DFT results

Compound & Symmetry & System & measured & Theory & Remark & Result \\
\hline
hexagonal nickel monoselenide & - & (0001) biaxial strain, ε = +1% & - & PBEsol & - & (0001) out-of-plane strain -0.977 % \\
tetragonal hafnium germanate & P-4m2 & - & - & B3LYP & - & calculated smallest valence-to-conduction band gap at the same k-point 2.773 eV \\
triclinic monocalcium ferrite & P-1 & - & - & PBE & not the ground state & average volume per atom 11.5 A^3/atom \\
zeta-FeZn$_{13}$ & - & (001) biaxial strain, ε = +1% & unstrained FeZn13 (C2/m): volume 14.66 Å³/atom (293 K, diffraction) & r2SCAN & - & average volume per atom 14.1 A^3/atom \\
2H-SnS2 & P-3m1 & -2.4% biaxial strain in the (0001) plane & - & r²SCAN+D3(BJ) & - & strain energy 14.98 meV atom⁻¹; mean in-plane stress σ$_{∥}$ (positive = tensile) -4.362 GPa \\
rhombohedral Fe$_{2}$Co$_{2}$Ni & R3m & under uniaxial strain of -1.5% in the [11-20] direction & - & LDA & - & electronic density of states near the Fermi level (within about 0.2 eV) 1.286 states/eV per atom; degree of spin polarisation around E$_{F}$ -22.36 %; largest single-site spin moment (m$_{max}$) 2.223 μ_B \\
tetragonal Hf$_{2}$Ru$_{2}$VN$_{5}$ & I4/mmm & constrained to the Hf$_{2}$Ti$_{2}$VN$_{5}$ lattice & - & PW91 & - & net magnetic moment μ 0.08 μB/atom \\
orthorhombic iron distannide & Fmmm & - & FeSn2 (C16 (CuAl2 type), I4/mcm): ordered moment 1.64 μB (for Fe, 5 K) & PBE & - & electronic density of states near the Fermi level (within about 0.4 eV) 0.551 states/eV per atom; largest single-site spin moment (m$_{max}$) 1.866 μ_B \\
face-centered cubic palladium & - & - & volume 14.75 Å³/atom (diffraction) & PBEsol & - & average volume per atom 14.6 A^3/atom \\
rhombohedral ordered Sc$_{0.75}$In$_{0.25}$N & R-3m & under uniaxial strain of +2.4% in the [0001] direction & - & PBEsol & - & calculated smallest valence-to-conduction band gap at the same k-point 1.461 eV \\
stannic selenide & - & 2D sheet, +2.4% in-plane biaxial strain & - & PBE & - & strain energy 10.58 meV atom⁻¹; mean in-plane 2D stress (positive = tensile) 1.562 N/m \\
C14 Fe$_{2}$Nb & - & - & - & PBEsol & doubtful & electronic density of states near the Fermi level (within about 0.4 eV) 1.301 states/eV per atom; largest single-site spin moment (m$_{max}$) 0.870 μ_B \\
TaZr2N3 & I4/mmm & +1.5% uniaxial strain along [100] & - & r²SCAN+rVV10 & - & calculated energy band gap 0.00 eV \\
rhombohedral In$_{5}$Sn & R32 & (0001) biaxial strain, ε = -2% & - & PBEsol & - & average volume per atom 26.0 A^3/atom \\
cubic NaTlGeF$_{6}$ & F-43m & - & - & HSE06@PBE & - & calculated energy band gap 6.51 eV \\
hexagonal NbMoN$_{2}$ & P-6m2 & - & - & WC & - & electronic density of states near the Fermi level (within about 0.2 eV) 0.381 states/eV per atom \\
WSSe & - & sheet & - & PBE & - & calculated smallest valence-to-conduction band gap at the same k-point 1.699 eV \\
L12 Ni3Mn & Pm-3m & +1% biaxial strain in the (111) plane, other dimensions held & unstrained Ni3Mn (Pm-3m): saturation moment per atom 1.015 μB (ordered, annealed 3 weeks at 470 C, extrapolated to infinite field and 0 K, specific magnetization) & PBE & - & net magnetic moment μ 1.17 μB/atom \\
Mn2SSe & P3m1 & - & - & MACE-MPA-0 (machine-learned potential) & without LO-TO splitting & highest optical phonon frequency at Γ 258 cm⁻¹ \\
CdH$_4$Pb & P4/mmm & - & - & LDA & - & enthalpy of formation 0.38 eV per atom \\
diarsenic tritelluride & - & 2D sheet, +4.8% in-plane biaxial strain & - & WC & - & valence band maximum below the vacuum level 4.92 eV \\
tetragonal Sr$_{2}$CdFeO$_{4}$ & I4/mmm & (100) biaxial strain, ε = -2.4% & - & LAK & - & electronic density of states near the Fermi level (within about 0.2 eV) 0.096 states/eV per atom; degree of spin polarisation around E$_{F}$ 30.95 %; largest single-site spin moment (m$_{max}$) 3.467 μ_B \\
orthorhombic ordered WSe$_{1.5}$Te$_{0.5}$ & Pmn2$_{1}$ & - & - & PBE+D3(BJ) & - & enthalpy of formation -0.42 eV per atom \\
orthorhombic Al$_{2}$GaPAs$_{2}$ & Imm2 & - & - & MS2 & - & average volume per atom 22.1 A^3/atom \\